With GGA-PBE, we obtain for CdS (P63mc) (at 1 GPa) (remark: doubtful) a static dielectric constant ε_0 of 10.0. When CdS (hexagonal, P63mc) at ambient pressure is measured, the static permittivity is 9.1 (298 K).
With GGA-PBEsol, we obtain for hexagonal Mn3Sn (P63/mmc) (+0.5% biaxial strain in the (0001) plane) a calculated energy gap of 0.00 eV.
Calculations on rhombohedral PbHg3S4 (R3m) with GGA-PBE yield a m_e* of 0.13 m0.
With GGA-PBE, we obtain for antifluorite Li2Te a calculated minimum direct band gap of 3.142 eV.
Calculations on monoclinic Zn3As2O8 (C2/c) with MACE-MPA-0 (machine-learned potential) yield a lowest optical phonon frequency at Γ (imaginary shown as negative) of 32.92 cm⁻¹.
With r²SCAN, we obtain for trigonal TiSnS3Se (P3m1) a density of electronic states g(E) within roughly 0.4 eV on either side of the Fermi level of 0.374 states/eV per atom.
Calculations on a nanosheet of PbSe with HSE06 yield a calculated energy gap of 1.70 eV.
With GGA-PBE, we obtain for a sheet of In2Ga4Se3S3 (+1.5% uniaxial strain along a shortest lattice vector) a directional harmonic mean hole mass ⟨1/m_h*⟩⁻¹ of 2.605 m0.
With HSE06, we obtain for rhombohedral In3Ga3WO12 (R3) a calculated energy gap of 3.49 eV.
With SevenNet-0 (machine-learned potential), we obtain for CrNbC2 (R-3m) a cell volume per atom of 10.0 Å³ per atom.
With GGA-PBEsol, we obtain for orthorhombic TiHf (Pmm2) (-1% uniaxial strain along [100]) a longest Hf bond length in the first coordination shell of 3.198 Å and a mean lateral strain ε_lat of 0.212 %.
Calculations on fluorite-type BaCl2 with RPBE yield a calculated energy gap of 5.74 eV.
With GGA-PBE, we obtain for hexagonal HgTe (P63/mmc) a cell volume per atom of 37.8 Å³ per atom. Measurements on HgTe (F-43m) find a volume of 33.50 Å³/atom (diffraction).
Calculations on rhombohedral ScAlO3 (R3c) (+1.5% biaxial strain in the (0001) plane) with rigid-ion Morse (force field) (remark: without LO-TO splitting) yield a highest Γ-point phonon frequency of 809 cm⁻¹.
With PBE+D3(BJ), we obtain for hexagonal TiMoSe4 (P-6m2) (-0.75% uniaxial strain along [0001]) a cell volume per atom of 20.2 Å³ per atom.
With PET-OMat-S (machine-learned potential), we obtain for trigonal InBNP (P3m1) a C44 of 32.51 GPa, a Poisson's ratio from the Hill-averaged bulk and shear moduli of 0.292, a longitudinal wave velocity of the polycrystalline aggregate of 6.328 km/s, an isotropic aggregate V_S of 3.428 km/s and a Debye temperature (elastic) of 471.2 K.
With GGA-PBE, we obtain for rhombohedral La4Y2O9 (R3) (+1% biaxial strain in the (0001) plane) a calculated energy gap of 3.97 eV.
Calculations on monoclinic CsReN2F2 (C2/c) (-2% uniaxial strain along [100]) with GGA-PBEsol yield a strain energy per atom of 1.889 meV atom⁻¹ and a σ_uniaxial (tensile > 0) of -1.377 GPa.
Calculations on monoclinic YScAl2O6 (P21/c) (at 5 GPa) with GGA-PBEsol yield a directional harmonic mean hole mass ⟨1/m_h*⟩⁻¹ of 1.130 m0.
Calculations on tetragonal GeBiGaSe4 (I-4m2) with PET-MAD-S 1.6 (machine-learned potential) yield a lowest optical phonon frequency at Γ (imaginary shown as negative) of -136.2 cm⁻¹.
With PET-OMat-S (machine-learned potential), we obtain for NiInSn (Cm) a lowest optical phonon frequency at Γ (imaginary shown as negative) of 66.39 cm⁻¹.
Calculations on cubic Sr4Te3Se (Pm-3m) with GGA-PBEsol yield a heat of formation of -1.79 eV per atom.
Calculations on Pd3Ni5 (P2/m) with GGA-PBEsol yield a calculated energy gap of 0.00 eV.
Calculations on orthorhombic Hf3VO8 (Cmmm) with GGA-PBE yield a magnetic moment per atom of 0.08 μB per atom.
Calculations on tetragonal InYAl2N4 (P-42m) with HSE06 yield a calculated energy gap of 2.39 eV.
With PET-OMat-S (machine-learned potential), we obtain for rock-salt KI a cell volume per atom of 46.4 Å³ per atom. Experiment gives it a volume of 43.78 Å³/atom (diffraction).
With GGA-PBE, we obtain for hexagonal ZrN (P63/mmc) (started as P63/mmc) a calculated energy gap of 0.00 eV. When ZrN (Fm-3m) is measured, the band gap is 0 eV (a metal, no gap).
Calculations on NiAs-type CuSn (P63/mmc) with GGA-PBEsol yield a B_0 of 92 GPa.
With PBE+D3(BJ), we obtain for hexagonal Ga2SeS (P-6m2) a Voigt–Reuss–Hill shear modulus of 19.73 GPa, a Young's modulus (Voigt–Reuss–Hill average) of 49.32 GPa, a C11 of 100.0 GPa, a C12 of 26.72 GPa and a C13 of 10.46 GPa.
With GGA-PBE, we obtain for trigonal TaV2WCN3 (P3m1) a crystal density of 11.05 g/cc, a ⟨d_NN⟩ of 2.123 Å, a length of lattice vector a of 2.848 Å, a c-axis lattice parameter of 11.14 Å and a mean bond length between the W site and its 6 nearest neighbours of 2.185 Å.
Calculations on orthorhombic HfTiN (Cmmm) with GGA-PBEsol yield a length of lattice vector a of 6.959 Å, a cell parameter along the b axis of 7.472 Å, a c-axis lattice parameter of 3.119 Å, a crystal density of 9.844 g/cc, a ⟨d_NN⟩ of 2.119 Å and a shortest Ti nearest-neighbour distance of 2.086 Å.
With r²SCAN, we obtain for cubic ZnCd3O4 (P-43m) (+2.25% uniaxial strain along [001]) a cell volume per atom of 15.2 Å³ per atom.